Calculated properties

Formula; Space group; System; Theory; Remark; Result; measured
Ge2AsTe6; C2/c; -; r2SCAN+rVV10; -; "ωp (E ∥ a) 2.81 eV; ħω_p,b 2.58 eV; c-axis plasma frequency 2.22 eV; highest Drude plasma frequency along any direction 2.90 eV"; -
BaSr2O3; P-3m1; -; r²SCAN; -; maximum directional lattice thermal conductivity at 300 K from the Boltzmann transport equation with r2SCAN 4.23 W/m·K; -
wurtzite zinc telluride; -; -; r2SCAN+rVV10; -; "highest piezoelectric coupling k² for thickness-longitudinal vibration 0.1 %; highest longitudinal piezoelectric charge constant 1.0 pC/N; largest e33 over all crystal orientations 0.10 C/m²; maximum effective transverse piezoelectric coefficient e31,f 0.02 C/m²; piezoelectric voltage coefficient g33 along the direction of its maximum 11.4 mV m/N; max. harvester FoM e31,f²/ε 0.0 GPa"; -
BiGaO₃; Pcca, orthorhombic; -; HSE06; -; "calculated smallest direct gap 3.17 eV; calculated band gap in the presence of spin-orbit coupling 2.91 eV"; -
NaTlO₂; R3̄m, rhombohedral; without spin polarization; r2SCAN+U; -; heat of formation -1.29 eV/atom; -
ScSbS₃; P2₁/m, monoclinic; (001) surface; r2SCAN+rVV10; -; γ_surf 0.14 J/m2; -
antiperovskite Nd₃InC; -; -; r2SCAN+rVV10; 4f moments left out; total magnetic moment per atom 0.00 μ_B/atom; -
Ho₂Co₁₂Si₇; P6̄, hexagonal; -; r²SCAN; -; heat of formation -0.48 eV/atom; -
Zr₄ON₃; Cmmm, orthorhombic; -; r²SCAN; -; heat of formation -2.11 eV/atom; -
monoclinic Cu₂SiS₃; Cc, monoclinic; -; r2SCANh, of the electrons alone, at long wavelengths; -; "linear birefringence 0.049; real part of the refractive index 2.639"; -
Mg₅VO₆; C2/m, monoclinic; -; r2SCAN+U, with HSE06's ε∞; -; static dielectric constant 9.5; -
InGe₂Sb; I4̄2d, tetragonal; -; r2SCAN+rVV10; -; total magnetic moment per atom 0.00 μ_B/atom; -
MgCd₂S₃; Cmc2₁, orthorhombic; -; HSE06; -; "calculated smallest direct gap 2.94 eV; calculated band gap in the presence of spin-orbit coupling 2.92 eV"; -
Sc₄In₂O₉; P3̄c1, trigonal; -; Meep, on r2SCAN with the gap of HSE06; -; zone efficiency of a planar lens at 532 nm 28 %; -
beta-zinc tetraborate; -; -; r²SCAN; -; heat of formation -2.40 eV/atom; -
Al2Ge2O7; C2/c; -; GGA-PBEsol; -; "crystallographic density Dx 4.07 g/cc; energy relative to the most stable decomposition products 48 meV per atom"; -
Ti3ZnN; P4/mbm; -; r²SCAN; -; average volume per atom 13.6 Å3/atom; -
Mn3WO6; R-3; (01-12) surface; r²SCAN; -; γ_surf 0.92 J/m2; -
Cd₂ZrO₄; C2/m, monoclinic; (111̄) surface; r²SCAN; -; γ_surf 0.79 J/m2; -
CdZn₃S₄; I4̄2m, tetragonal; -; r²SCAN; -; heat of formation -0.93 eV/atom; -
Ag₂CdSnTe₄; I4̄, tetragonal; -; r2SCAN+rVV10; -; K0 44 GPa; -
Cu2Ga2Se3S; C2; -; r2SCAN+rVV10; -; "crystallographic density Dx 5.37 g/cc; energy relative to the most stable decomposition products 4 meV per atom; cohesive energy 3.78 eV/atom"; -
MgCo2O4; Fd-3m; (100) surface, no spin; r²SCAN; may be polar; γ_surf 2.18 J/m2; -
DyNi3Be2; P6/mmm; spin-orbit: if heavy; r²SCAN; -; r2SCAN square-wire resistivity ρ (w = 8 nm, T = 300 K, any SOC correction included) 10.0 μΩ·cm; -
BaSr₂Y₂Cu₂PtO₁₀; C2/m, monoclinic; temperature: 300, grain: 50; Boltzmann equation in r2SCAN+U; without scattering by spins; "orientation-averaged phonon thermal conductivity at T = 300 K from r²SCAN+U Boltzmann transport calculations 1.57 W/m·K; lattice thermal conductivity along the least conductive direction at 300 K (BTE, r2SCAN+U) 1.29 W/m·K; r2SCAN+U Boltzmann-transport phonon thermal conductivity anisotropy factor (highest/lowest direction) at T = 300 K 1.33; orientationally averaged lattice contribution to the thermal conductivity for a crystallite size of 50 nm at 300 K (DFT+U, r2SCAN functional) 1.4 W/m·K"; -
Y₉Mg₄Co; P6₃/mmc, hexagonal; -; r2SCAN, from the optical spectrum; -; Drude plasma frequency 1.45 eV; -
gallium monotelluride; R3m, rhombohedral; -; r2SCAN+D4; -; "phononic thermal conductivity κph parallel to the crystallographic a axis at 300 K from the BTE at the r2SCAN level 18.40 W/m·K; BTE-calculated b-direction phonon thermal conductivity κph at 300 K in r2SCAN 18.40 W/m·K; phonon thermal conductivity along the c axis at 300 K from r2SCAN Boltzmann transport calculations 1.37 W/m·K; proportion of heat-carrying phonon scattering due to four-phonon interactions in an r2SCAN BTE calculation at 300 K 13.1 %; Λ50 at 300 K (phonon BTE, r2SCAN) 115.4 nm; lattice contribution to the thermal conductivity at 300 K (directional average, single isotope per element, r2SCAN + BTE) 13.34 W/m·K"; GaTe (C2/m): thermal conductivity 8 W/(m K) (single crystal, 300 K, laser flash)
thallium indium sulfide; C2/c, monoclinic; without spin polarization; r2SCAN+rVV10; -; heat of formation -0.68 eV/atom; -
Sr₆CaSn(BO₃)₆; R3̄, rhombohedral; (011̄2) surface; r²SCAN; -; γ_surf 1.05 J/m2; -
GaVF₆; R3̄, rhombohedral; -; r2SCAN+rVV10; -; "αV/3 at 300 K (r2SCAN, full QHA) 19.4 ppm/K; r²SCAN fraction of the positive part of CTE(300 K) compensated by modes with γi < 0 0.00 %"; -
scheelite-type strontium molybdate(VI); I4₁/a, tetragonal; -; r2SCANh; -; "high-frequency dielectric constant ε∞ 3.34; frequency of the lowest-lying optic mode at the zone centre 98 cm-1; highest zone-centre phonon wavenumber with the longitudinal-optical (LO) correction 936 cm-1"; -
ε-oxovanadium(V) phosphate; Cc, monoclinic; -; r²SCAN; -; average volume per atom 11.7 Å3/atom; VO(PO4) (Pnma): volume 11.87 Å³/atom (diffraction)